Formula & Space group & Case & Theory & Remark & Calculated smallest direct gap [eV] & observed \\
\hline
ZnSn3O4 & P4mm & - & rVV10 & - & 1.629 & - \\
Sn₄Ge₄Se₇Te & Pm, No. 6 & under uniaxial strain of +3% in the [100] direction, other dimensions fixed & HSE06@PBE & - & 1.250 & - \\
zirconium orthosilicate & Cmmm, No. 65 & - & GW (G0W0 from PBEsol) & - & 3.293 & - \\
galena (lead sulphide) & - & initial space group R3m & GW (G0W0 from PBE) & - & 0.621 & smallest direct gap = 0.41 eV (rocksalt, 300 K, direct) \\
cadmium carbonate & R3̄c, No. 167 & constrained to the MnCO₃ lattice & SCAN & - & 4.815 & - \\
SnZnLi₂Se₄ & I4̄, No. 82 & (001) biaxial strain, ε = +1% & HSE06 & - & 2.408 & unstrained SnZnLi2Se4 (monoclinic, Pc): band gap = 2.0 eV \\
AuKS & Cmcm, No. 63 & under uniaxial strain of -2.4% in the [001] direction & PBEsol0 & - & 3.493 & - \\
SiGe3N4O2 & P1 & +1.6% uniaxial strain along [010] & PBE & - & 3.013 & - \\
tantalum(V) oxide & Pmmn, No. 59 & - & HSE06@PBE & - & 4.617 & Ta2O5 (Amm2): band gap = 4.0 eV (powder, diffuse reflectance) \\
lead zirconium oxide & P4mm, No. 99 & -2.25% (001) biaxial strain, out-of-plane dimension fixed & PBE & - & 2.768 & - \\
InGaTe2 & P63mc & - & r2SCAN+rVV10 & - & 0.633 & - \\
ZnMgSi₂O₆ & R3, No. 146 & - & BLYP & - & 4.291 & - \\
β-mercuric sulfide & - & - & HSE06 & - & 0.433 & HgS (F-43m): optical gap = 0.54 eV (film, absorption edge from transmission and reflection) \\
ZnCdO₂ & R3m, No. 160 & - & RPBE & doubtful: the gap is so narrow that the bands may be crossed or inverted & 0.090 & - \\
Ca₂SSe & P3m1, No. 156 & constrained to the Cd₂SSe lattice & LDA & - & 3.560 & - \\
cubic K3Sb & Fm-3m & at 4 GPa & GW (G0W0 from LDA) & - & 2.853 & K3Sb (cubic, Fm-3m): band gap = 1.4 eV (p-type photocathode) \\
aluminum trichloride & - & atomically thin sheet & PBE0@PBE & - & 7.899 & - \\
GeBiSbTe4 & R-3m & at 4 GPa & r2SCAN+rVV10 & doubtful: the gap is so narrow that the bands may be crossed or inverted & 0.096 & GeBiSbTe4 (trigonal, R-3m) at ambient pressure: band gap = 0.2 eV \\
ZnAgLuP₂ & P3m1, No. 156 & under uniaxial strain of +1% in the [0001] direction & HSE06@PBE & - & 1.528 & - \\
hexagonal cadmium(II) sulfide & - & - & PBE0@PBE & - & 2.691 & band gap = 2.4 eV (greenockite) \\
rhombohedral BiAlO3 & R3c & - & HSE06@PBE & - & 4.093 & - \\
Y2GeSiO7 & Cm & -0.75% biaxial strain in the (010) plane & PBEsol & - & 4.347 & - \\
BeBaTe₂ & P3m1, No. 156 & - & PBE & - & 1.439 & - \\
Mo₂Ta₂O₁₁ & R3̄m, No. 166 & - & HSEsol & - & 3.930 & - \\